Simulation summary

hybrid DFT (HSE06) run on wurtzite-derived Mg2PN3, (100) biaxial strain, ε = +1% finished: computed direct gap Eg,dir = 5.812 eV
vdW-DF3-opt2 run on NbB2 (I41/amd) finished: formation energy from the elements = -0.73 eV/atom; vs observed: NbB2 (P6/mmm): formation enthalpy = -251 kJ/mol
DFT (r2SCAN) run on ordered AlSi0.25Ge0.75P (Cm, #8) finished: directionally averaged hole effective mass (harmonic mean) = 0.226 m_e, maximum phonon frequency at Γ (simulation cell) = 441.7 cm-1, ΔE_mix vs. R3m AlSiP and R3m AlGeP = 8.687 meV atom⁻¹
WC run on CsLiMgTe2 (I-4m2, #119) finished: directionally averaged hole effective mass (harmonic mean) = 0.999 m_e
N12 run on NaCu3O2 (P2, #3) finished: computed direct gap Eg,dir = 1.085 eV
HSE06+D3(BJ) run on VF5 (Cc, #9), at 1.5 gigapascals (remark: without LO-TO splitting) finished: highest Γ-point phonon frequency = 875 cm-1
DFT (r2SCAN) run on Na3InI6 (R-3, #148) finished: mean high-frequency relative permittivity = 3.857, static refractive index n(0) averaged over directions = 1.964
DFT (r2SCAN) run on PtPdGeSi (Pmn2_1, #31) finished: formation energy from the elements = -0.54 eV/atom
r2SCAN+SOC run on TaGaSeCl4 (C2, #5) finished: volume = 28.3 A^3/atom
MACE-MPA-0 (machine-learned potential) run on MgCdHg2Se4 (Cm) finished: volume = 29.9 A^3/atom
DFT (LDA) run on Ti4RhPd (P4/mmm), -3% biaxial strain in the (001) plane, other dimensions held finished: density of states within about 0.2 eV of the Fermi energy = 0.657 states/eV per atom
MACE-MPA-0 (machine-learned potential) run on Ta3Ru4Cu (Pmmm, #47), +4.5% uniaxial deformation along [001] (remark: without LO-TO splitting) finished: highest Γ-point phonon frequency = 220 cm-1